According to r2SCAN, Cd2Zn3SSe4 in R3m (-4.5% biaxial strain in the (11-20) plane) has a calculated band gap of 1.32 eV. According to PET-MAD-S 1.6 (machine-learned potential), monoclinic Al$_{2}$In$_{4}$NSbAs$_{4}$ in Pm (uniaxially strained by +0.5% along [100]) (remark: without LO-TO splitting) has a top optical phonon of 489 cm-1. According to HISS+SOC, tetragonal niobium monoarsenide in I4$_{1}$md ((100) in-plane biaxial strain of -2.4%) has an energy relative to the unstrained cell of 20.07 meV/atom and a mean in-plane stress, positive in tension of -7.978 GPa. According to PBEsol, orthorhombic Nb$_{5}$TaAsP$_{5}$ in Imm2 has a calculated band gap of 0.00 eV. According to PET-OMAD-S (machine-learned potential), TaIr in P4/mmm (+0.5% uniaxial strain along [100]) has a lowest optical phonon at the zone centre (negative if imaginary) of 129.6 cm⁻¹. According to LDA, trigonal Mn$_{2}$CaAs$_{2}$ in P$\bar{3}$m1 ((0001) in-plane biaxial strain of +2%) (remark: not the ground state) has a density of states within about 0.2 eV of the Fermi level of 1.339 states/eV per atom, a spin polarisation near the Fermi level of -38.76 % and a largest spin moment on one atom of 3.782 μB. According to PBEsol, tetragonal GaCd$_{2}$CuS$_{4}$ in I$\bar{4}$ has an energy of formation of -0.62 eV/atom. According to HSEsol, ceria (ceric oxide) ((001) in-plane biaxial strain of -1.6%) has a calculated band gap of 3.64 eV. In experiments on unstrained CeO2 (Fm-3m), the band gap is 3.2 eV (bulk). At the r2SCAN level, TlInTeS4 in I-4 shows a volume of 27.4 Å³/atom. At the HSE06 level, Rh2O3(II)-type gallium sesquioxide shows a volume of 9.4 Å³/atom. In the lab, Ga2O3 (C2/m) shows a volume of 10.44 Å³/atom (273 K, diffraction). According to OFR2, BaPt2As in I-42d (-1% uniaxial strain along [110]) (remark: doubtful) has a density of states within about 0.2 eV of the Fermi level of 0.294 states/eV per atom. According to PET-OMAD-S (machine-learned potential), tetragonal Al$_{2}$AgRu$_{3}$Ti$_{2}$ in P4/mmm has a lowest optical phonon at the zone centre (negative if imaginary) of 81.90 cm⁻¹. According to HSE06, orthorhombic Al$_{3}$As$_{2}$Sb in Pmn2$_{1}$ (remark: doubtful: it includes the strain energy of another functional's geometry) has an energy of formation of -0.49 eV/atom. According to MS1, orthorhombic AuAgCo$_{2}$Ca$_{2}$Ge$_{4}$ in C222 (remark: not the ground state) has a calculated band gap of 0.00 eV. At the HSE06 level, ZrV5Au2 in P-4m2 shows an energy of formation of -0.01 eV/atom. According to PBEsol, rhombohedral Pb$_{4}$SSe$_{2}$Te in R3m ((11$\bar{2}$0) in-plane biaxial strain of +3%) has a volume of 29.9 Å³/atom.